Calculated properties

compound & space group & system & theory & remark & result & observed \\
\hline
CuAl5 & P-3m1 & Pb substituting for Al (site 3 of 3), 1 in 20 & LDA & - & near-Fermi-level density of states (DOS, window half-width ≈ 0.4 eV) 0.391 states/eV per atom & - \\
InAlSe2 & C2/c & (001) surface, 12.3 Å film & PBEsol & - & VBM depth below vacuum 4.68 eV & - \\
Hg3Pb2SnCa3O6Cl6 & Cm & - & HSE12s & - & calculated bandgap energy 3.28 eV & - \\
benitoite-type BaSi4O9 & - & Re-on-Si substitution (Re_{Si}) (4-fold site), site fraction 1/8 & HSE06 & - & substitutional energy 6.69 eV & - \\
GaCoRuTa & F-43m & - & PBEsol & - & incompressibility 239 GPa & - \\
Pd4CoFe & P4/mmm & - & PBEsol & without LO-TO splitting & ω_max(Γ) 262 cm⁻¹ & - \\
Mo3W4 & C2/m & (110)-oriented surface, t_film = 13.0 Å & PBEsol & - & WF 4.60 eV & - \\
RuMgAs & P4/nmm & Fe-on-Ru substitution (Fe_{Ru}), site fraction 1/8 & PET-OMat-S (machine-learned potential) & - & substitutional energy 0.32 eV & - \\
Pt4Ag & I4/m & (101) surface, 9.9 Å film & r2SCAN+rVV10 & - & near-Fermi-level density of states (DOS, window half-width ≈ 0.2 eV) 1.348 states/eV per atom & - \\
RuSrBa2O5 & Immm & - & SevenNet-0 (machine-learned potential) & doubtful: the cell and its end members may not have kept one structure & mixing energy relative to Ba3RuO5 and Sr3RuO5 in the Immm structure 58.26 meV atom⁻¹ & - \\
Ni2PtB & Cmcm & - & HSE06 & - & mean atomic volume 10.4 Å³ per atom & - \\
Al5Ga2Ca2 & P4/mmm & - & r²SCAN & - & cell length a 4.174 Å; lattice constant c 10.19 Å & - \\
InSe3 & P1 & - & rVV10 & without LO-TO splitting & ω_max(Γ) 225 cm⁻¹ & - \\
Zr2Ta2AlC3 & P3m1 & neutral Al vacancy (next to 6 Al and 6 Zr), 48-atom cell & HSE06 & - & near-Fermi-level density of states (DOS, window half-width ≈ 0.4 eV) 0.347 states/eV per atom & - \\
V3S5 & P1 & neutral S vacancy (Vac_{S}) (site 2 of 10), 32-site supercell, μ_V at the V-rich limit & PET-OMat-S (machine-learned potential) & - & formation energy E_f 1.29 eV & - \\
ordered Mg0.5Zn0.5O & Pmc21 & neutral O vacancy (V_{O}) (site 1 of 2), 32-atom supercell & HSE06@PBE & - & calculated largest energy gap near the Fermi level 3.210 eV; calculated highest occupied to lowest unoccupied eigenvalue gap 3.210 eV & Mg0.5Zn0.5O (alloy, P63mc): band gap = 4.5 eV (film) \\
Nb4TaSr2CO8 & Imma & close dopant pair & HISS & doubtful: it includes the strain energy of another functional's geometry & pairwise interaction energy ΔE_int (positive = repulsive) 2.148 eV & - \\
Ti2ZnO & Cmcm & (001) surface, 6.2 Å film & MACE-MPA-0 (machine-learned potential) & - & surface energy 1.29 J m-2 & - \\
PtFe & C2/m & - & PBEsol+SOC & - & magnetization M 1.57 μB per atom & PtFe (L1_0, P4/mmm): saturation moment per atom = 1.7 μB (approximate value, magnetometry) \\
La2GeI2 & - & Br-on-I substitution (Br_{I}) in a sheet, site fraction 1/14 & LDA & doubtful: it includes the strain energy of another functional's geometry & substitutional energy -0.50 eV & - \\
SnGa3Cu4Sr2 & P-4m2 & neutral Cu vacancy (V_{Cu}) (site 1 of 3), supercell size: 30 atoms, reference: pure elements & SOGGA & doubtful: it includes the strain energy of another functional's geometry & formation energy E_f 0.71 eV & - \\
Pt3Zr2S5Se5 & P3m1 & neutral Zr vacancy (V_{Zr}) (next to 6 S), 45-atom supercell & HSE06+D3(BJ) & - & calculated largest energy gap near the Fermi level 0.326 eV; calculated highest occupied to lowest unoccupied eigenvalue gap 0.000 eV & - \\
In4RbI5 & I4/m & (110)-oriented surface, t_film = 7.7 Å & HISS & - & calculated bandgap energy 3.25 eV & - \\
Al3Pt2Ru2Ti & P4mm & (110)-oriented surface, t_film = 6.5 Å & PBEsol & - & surface energy 1.92 J m-2 & - \\
BaCaTa2O6 & P4/mmm & neutral O vacancy (6-fold site), 30-atom cell, from the pure elements & PBEsol & doubtful: a label or description may not fit the structure that was computed & formation energy E_f 6.42 eV & - \\
In4Au3La & P4/mmm & Pt-on-Au substitution (Pt_{Au}) (5-fold site), site fraction 1/12 & HSEsol & - & near-Fermi-level density of states (DOS, window half-width ≈ 0.4 eV) 0.356 states/eV per atom & - \\
ordered MnRuRhSi0.25Ge0.75 & P-43m & - & r²SCAN & - & near-Fermi-level density of states (DOS, window half-width ≈ 0.4 eV) 0.466 states/eV per atom; degree of spin polarisation around EF 87.35 %; largest on-site spin moment 3.756 Bohr magnetons & - \\
ordered Zr0.5Ti0.5O2 & C2/m & (001)-oriented surface, t_film = 21.7 Å & PBEsol & - & electron affinity 3.67 eV & - \\
ordered Cs0.5Rb0.5ZnP & P-3m1 & (11-20)-oriented surface, t_film = 8.1 Å & PBEsol & - & electron affinity 2.02 eV & - \\
SrPbZn2O2S2 & P3m1 & sheet, 1 layer & r2SCAN+rVV10 & - & CBM effective mass 0.69 mₑ & - \\
Sn2CaTe3 & Immm & - & HSE06 & - & mean atomic volume 32.5 Å³ per atom & - \\
InBNP & Cm & (010)-oriented surface, t_film = 7.5 Å & r2SCAN+D3(BJ) & - & VBM depth below vacuum 4.78 eV & - \\